Cu23O12 [P-1] / r2SCAN / net spin moment 0.0 μB/atom
ordered Sr0.5Ca0.5Se0.5S0.5 [R3m], (10-17) slab / r2SCAN+rVV10 / E_surf 0.8 J/m2
CsPd2Si2 [I4/mmm] / r2SCAN / calculated density 5.27 g/cm^3 / formation energy with respect to competing phases 131 meV per atom / cohesive energy 3.99 eV/atom / DOS at the Fermi level 0.42 per eV per atom
Ba4P2S [Cc], (010) slab / r2SCAN / r2SCAN-calculated energy of nondissociative adsorption of H2 -0.10 eV
Bi4Cu2O4Te3 [I4/mmm] / HSE06 / computed band gap 0.2 eV
Sr5BiP2F [I4/mcm] / r2SCAN / shear modulus μ 30 GPa / E-modulus 73 GPa
Ba2Si2Te [I-42d] / r2SCAN+rVV10 / computed band gap 1.3 eV
ordered Sn0.125Ge0.5Si0.375 [I-42m] / r2SCAN+rVV10 / cell volume per atom 23 A^3/atom
LiAl5Sb4Te2 [C2] / r2SCAN+rVV10 / net spin moment 0.0 μB/atom
CeSi [Cmcm] / r2SCAN / cell volume per atom 24 A^3/atom [lab value: CeSi (Pnma): volume = 24.42 Å³/atom (diffraction)]
Al15BCo16 [Cmmm] / r2SCAN / E_f -0.5 eV/atom
Ge2Pd9Si2Te4 [Cm] / OFR2 / calculated density 7.90 g/cm^3 / DOS at the Fermi level 0.35 per eV per atom
O4TiTl4 [I-4] / r2SCAN / clamped-ion permittivity ε_∞ computed with the r2SCAN functional 6.36
Al3Ru2 [I4/mmm] / r2SCAN / net spin moment 0.0 μB/atom
Al2Se4Sn [Cccm] / r2SCAN+rVV10 / E_f -0.8 eV/atom
Ni16O32Si7V [P-43m] / r2SCAN+U (remark: the magnetic order is undecided) / largest atomic magnetic moment 1.70 Bohr magnetons / magnetisation μ_0M 0.02 T / energy change from FM to the most stable non-FM ordering -10.4 meV per magnetic atom